Calculated properties

When B2 Cl1 La1 O4 (space group No. 2) is calculated with PBEsol, the unit-cell edge length a is 4.230 Å, the unit cell dimension b is 6.583 Å, the c-axis length is 8.078 Å, the density is 4.066 g/cm³, the mean nearest-neighbour distance is 1.663 Å and the minimum distance from La to its nearest neighbors is 2.393 Å. Experimentally, it has a = 4.235, b = 6.622, c = 8.193 Å (diffraction, on the paper's own axes).
We ran PW91 on Cd1 Mg2 O4 Zn1 (space group No. 99) and found that its softest optical mode frequency at q = 0 (negative if unstable) is 88.99 cm⁻¹.
When Al1 Ga1 In1 P3 (space group No. 44) (-1.5% (001) biaxial strain) is calculated with PBE0@PBE, the theoretical minimum vertical band gap is 2.862 eV.
We ran r²SCAN on Ge1 O2 Zn1 (space group No. 156) (keeping the CdZnO2 lattice) (remark: doubtful: this method may have relaxed the cell to another structure than the given one) and found that its effective mass of electrons is 0.37 m_0.
When tausonite (SrTiO3) (at a pressure of 4.5 GPa) is calculated with rVV10, the cell volume per atom is 12 Å^3/atom. Experiment gives SrTiO3 (Pm-3m) at ambient pressure a volume of 11.91 Å³/atom (diffraction).
When Mo1 Nb2 W2 (space group No. 139) (+4.5% (001) biaxial strain, out-of-plane dimension fixed) is calculated with PBE, the average DOS within approximately ±0.2 eV of the Fermi level is 0.600 states/eV per atom, the strain energy E_s is 108.1 meV/atom and the direction-averaged in-plane stress σ_ip (positive for tension) is 20.50 GPa.
We ran HSE06@PBE on Ge1 Hf2 O8 Sn1 (space group No. 71) (at a pressure of 7.5 GPa) and found that its theoretical minimum vertical band gap is 4.033 eV.
When an atomically thin sheet of In2 S3 Sb2 Te3 is calculated with AM05 (remark: doubtful), the IP is 4.9 eV.